Computed values

Crystal, Space group, Case, Functional, Remark, Result, experiment
beta-silicon nitride, -, +1% (10-10) biaxial strain, PBE+D3(BJ), -, reciprocal of the direction-averaged inverse hole effective mass 0.975 m_e, -
NbO5Ta, "P21/m, no. 11", applied [100]–[010] shear of +1.12%, GGA-PBEsol, -, reciprocal of the direction-averaged inverse hole effective mass 2.280 m_e; E_strained − E_unstrained 0.306 meV per atom; shear stress σ_s 0.646 GPa, -
Al2Ga3InN6, "P3m1, no. 156", -, PBE+D3, -, reciprocal of the direction-averaged inverse hole effective mass 0.586 m_e, -
In2Ga2AlP5, R3m, -2.4% biaxial strain in the (0001) plane, r²SCAN, -, reciprocal of the direction-averaged inverse hole effective mass 0.307 m_e; E_strained − E_unstrained 14.96 meV per atom; average in-plane stress (tensile positive) -4.506 GPa, -
Hf3O8Zr, "I-42m, no. 121", +1% (001) biaxial strain, GGA-PBE, doubtful, reciprocal of the direction-averaged inverse hole effective mass 1.514 m_e, -
Cu2Nb4O11, C2/m, -, r2SCAN+rVV10, doubtful, reciprocal of the direction-averaged inverse hole effective mass 3.139 m_e, -
natrite (sodium carbonate), -, +2.4% (100) biaxial strain, r²SCAN, doubtful, reciprocal of the direction-averaged inverse hole effective mass 3.119 m_e, -
AlN2Sc, "Cm, no. 8", uniaxial strain ε = +1.5% along [001], GGA-PBE, doubtful, reciprocal of the direction-averaged inverse hole effective mass 2.357 m_e, -
bismuth telluride, "R-3m, no. 166", -2.25% (0001) biaxial strain, GGA-PBEsol, -, reciprocal of the direction-averaged inverse hole effective mass 0.060 m_e, unstrained Bi2Te3 (R-3m): hole mass 0.21 m_e (300 K)
Pb7S4Se3, R3m, -, r²SCAN, doubtful, reciprocal of the direction-averaged inverse hole effective mass 0.154 m_e, -
HZO, "I41/a, no. 88", +2% (001) biaxial strain, GGA-PBE, doubtful, reciprocal of the direction-averaged inverse hole effective mass 1.466 m_e, -
orthorhombic cesium lead bromide, -, "uniaxial ε_[100] = +2%, ε_⊥ = 0", r²SCAN, -, reciprocal of the direction-averaged inverse hole effective mass 1.635 m_e; E_strained − E_unstrained 0.734 meV per atom; tension-positive uniaxial stress 0.352 GPa, "unstrained CsPbBr3 (Pnma): hole mass 0.24 m_e (single crystal, angle-resolved photoelectron spectroscopy)"
zinc metastannate, "R3c, no. 161", -, LDA, doubtful, reciprocal of the direction-averaged inverse hole effective mass 2.446 m_e, -
TiO2-II, Pbcn, "+2% uniaxial strain along [010], other dimensions held", vdW-DF-cx, -, reciprocal of the direction-averaged inverse hole effective mass 1.147 m_e, "unstrained TiO2 (anatase, I41/amd): hole mass 0.8 m_e (298 K)"
Hf2SnGeO8, Cmmm, +1.5% biaxial strain in the (010) plane, mBJ, -, reciprocal of the direction-averaged inverse hole effective mass 2.181 m_e, -
Ba3O9Sn2Zr, "Pmm2, no. 25", keeping the Ba3ZrTi2O9 lattice, GGA-PBEsol, doubtful, reciprocal of the direction-averaged inverse hole effective mass 1.134 m_e, -
tantalum pentoxide, "Pmm2, no. 25", -, GGA-PBE, -, reciprocal of the direction-averaged inverse hole effective mass 1.852 m_e, -
GeO4Sn, "P63, no. 173", -, WC, -, reciprocal of the direction-averaged inverse hole effective mass 3.297 m_e, -
lithium indium telluride, "I4/mcm, no. 140", -, GGA-PBEsol, -, reciprocal of the direction-averaged inverse hole effective mass 0.431 m_e, -
Mg3S2Se, "Cm, no. 8", -, r²SCAN, doubtful, reciprocal of the direction-averaged inverse hole effective mass 0.839 m_e, -
Al4N3F3, C2, +1% biaxial strain in the (001) plane, GGA-PBEsol, -, reciprocal of the direction-averaged inverse hole effective mass 2.080 m_e, -
AlB2Ga3N6, "Cm, no. 8", -, GGA-PBEsol, -, reciprocal of the direction-averaged inverse hole effective mass 0.665 m_e, -
BiS3Sb, -, two-dimensional crystal, TPSS, doubtful, reciprocal of the direction-averaged inverse hole effective mass 1.346 m_e, -
magnesium metagermanate, "R32, no. 155", +0.8% (11-20) biaxial strain, r²SCAN, doubtful, reciprocal of the direction-averaged inverse hole effective mass 2.514 m_e, -